First-principles data

## orthorhombic ZrTiC [Imma]
PBEsol results
net magnetic moment μ: 0.00 μ_B/atom

## rhombohedral HgZnSeS [R3m]
HSE06 results
computed minimum vertical gap between the valence and conduction bands: 0.76 eV
density: 6.40 g/cm3
energy relative to the most stable decomposition products: 95 meV per atom

## CuAl2-type Ta2Ni
r2SCAN results
volume per atom: 15.4 Å3/atom
expt.: volume = 15.55 Å³/atom (diffraction)

## Cu2ZnSiSe4 [Pmn21]
HSE06 with independent particles results
electronic contribution to the relative permittivity from HSE06 bands at the independent-particle level: 6.71
α_HSE06(248 nm): 75.12 per μm

## orthorhombic HfRhPd4 [Cmmm]
r2SCAN results
density: 12.74 g/cm3
energy relative to the most stable decomposition products: 23 meV per atom
cohesion energy: 5.29 eV per atom
total density of states (TDOS) at EF: 0.62 per eV per atom

## rhombohedral ZnAlSbTe [R3m]
Boltzmann equation in the hybrid HSE06 results
ratio of coherences' conductivity κC to total lattice thermal conductivity at 300 K (Boltzmann equation, HSE06): 0.26 %
ratio of κL along the most conductive direction to that along the least conductive at 300 K (Boltzmann transport, HSE06): 1.13
smallest eigenvalue of κ_lat (HSE06, phonon BTE, T = 300 K): 14.23 W/m·K
mean fractional phonon linewidth ⟨Γ/ω⟩ at T = 300 K from HSE06: 0.6 %
average lattice thermal conductivity at 300 K from the Boltzmann transport equation (HSE06): 15.44 W/m·K

## monoclinic KNaMnO2 [C2/m], temperature: 300
r²SCAN+U results
r2SCAN+U BTE 4ph share of heat-carrying phonon scattering at T = 300 K: 13.3 %
thermal-conductivity-weighted median phonon mean free path Λ50 at 300 K (Boltzmann transport, r2SCAN with Hubbard U): 16.2 nm

## monoclinic ScNb2O6 [P21/c]
r2SCAN results
volume per atom: 11.9 Å3/atom

## hexagonal Hf2InN [P63/mmc]
r2SCAN results
heat of formation: -1.14 eV per atom

## cubic Cs2HgAsI6 [Fm-3m]
r²SCAN+rVV10, from the Fermi surface results
mean intraband plasma frequency: 2.73 eV

## orthorhombic Pd5ZnAl2 (031) [Pbam]
r²SCAN+rVV10 results
surface formation energy: 1.92 J/m²

## defect chalcopyrite mercury gallium selenide [I-4]
r²SCAN+rVV10 results
volume per atom: 25.5 Å3/atom

## orthorhombic CaY2Pd3Al3 [Amm2]
r²SCAN+rVV10 results
density: 5.77 g/cm3
energy relative to the most stable decomposition products: 36 meV per atom
cohesion energy: 4.76 eV per atom
total density of states (TDOS) at EF: 0.58 per eV per atom

## monoclinic FeSi3 (001) [P21/m], spin-paired calculation
r2SCAN results
surface formation energy: 1.40 J/m²

## rhombohedral LaReN3 [R-3c]
r²SCAN, for the best-conducting or the mean polarisation results
ħω_p of the lowest plasmon (most conductive polarisation or polarisation average): 1.34 eV

## tetragonal ordered GaSb0.75As0.25 [I-42m]
r²SCAN+rVV10 results
static εr: 15.9
expt.: GaSb0.75As0.25 (alloy): static permittivity = 13.6 (film, 77 K, spectral thermal emittance)